[MACE-MPA-0 (machine-learned potential)] Al2Ga2SnO8 (aluminum gallium tin oxide) (space group C2/m): Hill-averaged shear modulus G_H = 71.78 GPa, VRH-averaged elastic modulus E = 186.2 GPa, ν (Hill average) = 0.297, polycrystalline longitudinal elastic wave velocity v_l = 7.151 km/s, aggregate shear-wave velocity V_S = 3.842 km/s, θ_D from elastic constants = 564.9 K
[PET-OMat-S (machine-learned potential)] CoRuHf3Si4 (space group Cm) (remark: without LO-TO splitting): top zone-centre optical mode = 459 cm⁻¹
[PET-OMAD-S+D3(BJ) (machine-learned potential)] C1 I4 (space group I-42m) (remark: doubtful: it relaxed to a cell whose proportions differ from the given one's by over 8%): mean atomic volume = 31.0 Å³/atom
[PET-OMat-S (machine-learned potential)] LaZnSi2 (lanthanum zinc silicide) (space group P21/m), uniaxial strain ∥ [100]: -0.75%: mean atomic volume = 20.0 Å³/atom
[DFT (r2SCAN)] Ti2TaMo5 (space group P42/mmc): D_calc = 9.867 g/cm^3, average distance from each atom to its closest neighbor = 2.741 Å, unit-cell parameter a = 6.335 Å, c = 6.344 Å
[MS-B86bl] TaTiIr10 (space group Pmmm), -1% biaxial strain in the (001) plane: calculated band gap = 0.00 eV
[DFT (r2SCAN)] CrMnAl (space group I4mm): stiffness matrix element C13 = 147.1 GPa, stiffness matrix element C33 = 325.2 GPa, stiffness matrix element C44 = 153.9 GPa, ν (Hill average) = 0.229, polycrystalline longitudinal elastic wave velocity v_l = 8.040 km/s, aggregate shear-wave velocity V_S = 4.768 km/s
[rSCAN] Ti-Mn-In compound TiMn2In (space group P4/mmm) (remark: doubtful): calculated band gap = 0.00 eV
[hybrid DFT (HSE06)] wurtzite CdS, uniaxial strain ∥ [1-100]: +0.5%: unit-cell parameter a = 4.186 Å, c = 6.771 Å, D_calc = 4.687 g/cm^3, average distance from each atom to its closest neighbor = 2.550 Å, smallest first-neighbour distance of sulfur = 2.550 Å, longest S–X distance (X = first-shell neighbor) = 2.556 Å; vs measured: unstrained CdS (greenockite, hexagonal, P63mc): density 4.82 g/cm³; unstrained CdS (hP4, P63mc): a = 4.15 Å
[PET-MAD-S 1.6+D3(BJ) (machine-learned potential)] C2H5F6N2Bi (space group P21/c): ΔE_f = -1.07 eV per atom
[WC] BaTiS4 (barium titanium sulfide) (space group C2/c) (remark: doubtful: it includes the strain energy of another functional's geometry): ΔE_f = -1.47 eV per atom
[DFT (PBEsol)] Al6 O12 Te1 (space group R-3): mean atomic volume = 9.1 Å³/atom
[DFT (r2SCAN)] Ga1 In1 S1 Se1 (space group Pmn21), (001) biaxial strain, ε = +1%: mean atomic volume = 24.8 Å³/atom
[DFT (r2SCAN)] HfZrN2 (hafnium zirconium nitride) (space group P-6m2), initial space group P-6m2: unit-cell parameter a = 3.160 Å, c = 5.454 Å, D_calc = 10.49 g/cm^3, average distance from each atom to its closest neighbor = 2.269 Å, shortest interatomic distance involving Zr = 2.294 Å
[DFT (r2SCAN)] In4GaSb5 (indium gallium antimonide) (space group R-3m): density of electronic states g(E) within roughly 0.2 eV on either side of the Fermi level = 0.575 states/eV per atom
[DFT (r2SCAN)] Cr3C2 (chromium carbide) (space group P4/mbm): mean atomic volume = 8.4 Å³/atom; vs measured: Cr3C2 (Pnma): volume 8.98 Å³/atom (diffraction)
[GFN1-xTB (tight binding)] In4AlN5 (indium aluminum nitride) (space group Cm), (001) biaxial strain, ε = -1%: mean atomic volume = 16.1 Å³/atom
[r2SCAN+rVV10] Ti-Ir-Ni compound Ti4IrNi3 (space group R-3m), (0001) biaxial strain, ε = +0.8%: density of electronic states g(E) within roughly 0.2 eV on either side of the Fermi level = 1.163 states/eV per atom, strain-induced change in total energy = 1.348 meV/atom, ⟨σ_∥⟩ (tension positive) = 2.014 GPa
[hybrid DFT (HSE06)] Au2 S1 Se2 Si1 (space group Cmc21) (remark: doubtful: it relaxed to a cell whose proportions differ from the given one's by over 8%): calculated band gap = 2.42 eV
[MACE-MPA-0 (machine-learned potential)] Ni3AgCu2Al2 (space group Pmmm): bulk modulus K = 151 GPa
[DFT (r2SCAN)] UCd2O5 (uranium cadmium oxide) (space group C2/c): lowest zone-center optical phonon frequency (negative if imaginary) = 32.04 cm⁻¹, ε_∞ (isotropic average) = 4.476, polarization-averaged long-wavelength refractive index = 2.116
[r2SCANh] Zr2SnSSe5 (space group Cm): calculated lowest direct band-gap energy E_dir = 1.088 eV
[hybrid DFT (HSE06)] chalcopyrite AgGaS2 (space group I-42d), +3.6% biaxial strain in the (100) plane, other dimensions held: calculated lowest direct band-gap energy E_dir = 2.062 eV, direction-averaged hole mass m_h (harmonic mean) = 0.570 mₑ, median energy of optical transitions = 6.668 eV; vs measured: unstrained AgGaS2 (I-42d): band gap 2.73 eV
[hybrid DFT (HSE06)] CsGdSe2 (space group P63/mmc), on the lattice of CsGdS2: maximum site-projected spin moment = 6.868 μB
[DFT-LDA] Rb2ZnH4 (rubidium zinc hydride) (space group I4/mmm): calculated lowest direct band-gap energy E_dir = 1.931 eV
[DFT (r2SCAN)] As1 B1 Ga1 P1 (space group Pmm2): average electron effective mass = 0.27 mₑ
[DFT (PBEsol)] C4 Hf2 Mo1 Si1 (space group P3m1), P3m1 ordering, 30% unlike pairs: density of electronic states g(E) within roughly 0.4 eV on either side of the Fermi level = 0.346 states/eV per atom, configurational energy relative to the ordered P3m1 structure containing 40% unlike pairs = 7.909 meV/atom
[MGGAC] MgHg5Se6 (space group R32): direction-averaged hole mass m_h (harmonic mean) = 0.707 mₑ, median energy of optical transitions = 4.222 eV
[rVV10] C6H6IAs (space group P21/m) (remark: doubtful): direction-averaged hole mass m_h (harmonic mean) = 3.416 mₑ
[DFT (PBEsol)] CsRbP2O5 (space group P1): D_calc = 3.222 g/cm^3, average distance from each atom to its closest neighbor = 1.852 Å, unit-cell parameter a = 4.998 Å, lattice parameter b = 5.913 Å, c = 6.765 Å, average nearest-neighbor distance at the 5-coordinate P site = 1.963 Å
[DFT (r2SCAN)] Hf-Mo compound HfMo5 (space group Cmmm), constrained to the VMo5 lattice: bulk modulus K = 312 GPa
[DFT (PBEsol)] HfSnSSe3, sheet: calculated band gap = 0.00 eV